DFT results

At the PBEsol level, MnFe6Pt2Pd [P4mm] (+1% uniaxial strain along [001], other dimensions held) shows a magnetic moment of 1.66 μB/atom.

At the PBE+D3(BJ) level, hexagonal ReMo2NbS8 [P-6m2, No. 187] (-0.5% biaxial strain parallel to (0001)) shows a magnetic moment of 0.03 μB/atom.

At the PBEsol level, hexagonal VNiN2Br2 [P-6m2, No. 187] shows a magnetic moment of 0.39 μB/atom.

According to r²SCAN, Ni3Al [P-3m1] has a magnetic moment of 0.00 μB/atom. Measurements on Ni3Al (Pm-3m) find a saturation moment per atom of 0.0563 μB (magnetization measurement).

According to PBEsol, tetragonal HfTiCrN3 [I4mm, No. 107] has a magnetic moment of 0.35 μB/atom.

According to LDA, cubic GeCo [Pm-3m, No. 221] (ferromagnetic (001) sheets with alternating magnetization) has a magnetic moment of 0.00 μB/atom.

According to r²SCAN, FePtNi [P3m1] (+1% biaxial strain in the (0001) plane) has a magnetic moment of 1.33 μB/atom.

According to PBE, tetragonal CrZr2B2 [P4/mbm, No. 127] (ferromagnetic (100) sheets with alternating magnetization) has a magnetic moment of 0.00 μB/atom.

At the PBEsol level, tetragonal NiCo2Mn [P4/mmm, No. 123] shows a magnetic moment of 0.90 μB/atom.

According to PBE, trigonal Ni2PtPdCo2 [P3m1, No. 156] (+1.6% uniaxial strain parallel to [0001]) has a magnetic moment of 0.93 μB/atom.

At the PBE+U level, monoclinic Mn5Li6O12 [C2, No. 5] shows a magnetic moment of 0.74 μB/atom.

According to r²SCAN, hexagonal NiCo2Ru [P-6m2, No. 187] has a magnetic moment of 1.05 μB/atom.

At the PBE level, Y6Co2Sn [Immm] shows a magnetic moment of 0.00 μB/atom.

According to RPBE, rhombohedral CrAgSeTe [R3m, No. 160] (at a pressure of 8 GPa) has a magnetic moment of 0.75 μB/atom.

According to LDA, tetragonal MnLaPS [P4/nmm, No. 129] (at a pressure of 4 GPa) has a magnetic moment of 0.38 μB/atom.

At the PBE level, CoPd [P-6m2] shows a magnetic moment of 1.10 μB/atom. As measured, CoPd (alloy, Fm-3m) has a saturation moment per atom of 1.165 μB (magnetic induction).

At the PBEsol level, MoCoNi2 [F-43m] (remark: doubtful) shows a magnetic moment of 0.14 μB/atom.

According to SCAN, cubic Co4NbTa [F-43m, No. 216] (in the ferromagnetic phase) has a magnetic moment of 0.99 μB/atom.

At the PBEsol level, tetragonal monostrontium ruthenate [I4/mcm, No. 140] (+0.5% biaxial strain parallel to (110)) shows a magnetic moment of 0.33 μB/atom. Experimentally, unstrained SrRuO3 (orthorhombic perovskite, Pnma) has a saturation moment per atom of 0.28 μB.

At the WC level, Fe7Pd [Im-3m] shows a magnetic moment of 2.11 μB/atom.

At the PBE+U level, orthorhombic AlV2O5 [Cmcm, No. 63] shows a magnetic moment of 0.38 μB/atom.

At the PBEsol level, ilmenite-type MnGeO3 [R-3] (+2.4% biaxial strain in the (0001) plane) shows a magnetic moment of 0.00 μB/atom.

At the revPBE level, Sr3NbRu2O9 [Cmmm] (+1% biaxial strain in the (001) plane) shows a magnetic moment of 0.19 μB/atom.

According to PBE+U, trigonal V2Ca3SrO9 [P-3m1, No. 164] has a magnetic moment of 0.00 μB/atom.